First-principles data

formula, space group, system, expt., method, remark, result
ordered Ge₁.₅Si₁.₅N₄, P-6, -, -, PET-OMat-S (machine-learned potential), -, mean atomic volume 11.6 Å³/atom
Rb₄V₂O₅, P2₁/c, -, -, PBE+U, -, cell length a 6.950 angstrom; b lattice parameter 6.264 angstrom; c lattice constant 10.40 angstrom; angle β between the conventional lattice vectors a and c 102.9 °
zinc blende Si₀.₅Ge₀.₅, -, -0.75% biaxial strain in the (001) plane, -, DFT (PBEsol), -, lowest optical-branch frequency at the BZ center (negative for an imaginary mode) 410.6 cm-1
Ba₂ZrTiO₆, P4/mmm, +2.4% uniaxial strain along [110], -, DFT (r2SCAN), -, theoretical Eg^dir 2.266 eV
Ge₂Sb₄SeTe₇, Cm, -1.6% uniaxial strain along [010], -, r2SCAN+rVV10, -, theoretical Eg^dir 0.270 eV
GeTe, -, sheet, -, hybrid DFT (HSE06), -, theoretical Eg^dir 1.117 eV
PbI2, Cmce, -, "PbI2 (P-3m1): band gap = 2.55 eV (a direct gap, at about 4 K, from the exciton series)", GW (G0W0@PBE), -, theoretical Eg^dir 3.147 eV
Rb2IBr, P4/mmm, on the lattice of Cs2IBr, -, DFT (LDA), -, theoretical band-gap energy 2.66 eV
Ba₂SrTi₃O₉, P-3m1, -, -, MACE-MPA-0 (machine-learned potential), -, mean atomic volume 12.8 Å³/atom
InB2P3, Cmcm, -, -, rev-vdW-DF2, -, ρ_calc 3.900 g cm⁻³; average nearest-neighbor distance 2.022 angstrom; cell length a 3.138 angstrom; b lattice parameter 23.07 angstrom; c lattice constant 5.395 angstrom; average distance from the In site to its 3 nearest neighbors 2.731 angstrom
NiCo₂As₂Cl₂, Cm, -, -, PET-OMat-S (machine-learned potential), -, G_VRH 20.21 GPa; VRH Young's modulus 55.27 GPa
Y2CdSe4, Fd-3m, at 1.5 GPa, -, DFT (LDA), -, theoretical band-gap energy 0.36 eV
orthorhombic SrSnO3, Pnma, +2% uniaxial strain along [010], unstrained SrSnO3 (Pnma): volume = 13.07 Å³/atom (diffraction), PBE+D3, -, mean atomic volume 13.7 Å³/atom
Li2CdZnF6, R3, -1.5% biaxial strain in the (11-20) plane, -, DFT (PBEsol), -, CBM effective mass 0.53 m₀
InTe, P63/mmc, -, "InTe (I4/mcm): formation enthalpy = -71.2 kJ/mol, or -0.369 eV/atom (298.15 K, direct synthesis in a calorimetric bomb)", DFT (r2SCAN), doubtful: it includes the strain energy of another functional's geometry, ΔEf -0.47 eV atom⁻¹
Sn₄S₃Se₄Te, P3m1, -, -, DFT (r2SCAN), -, theoretical band-gap energy 0.00 eV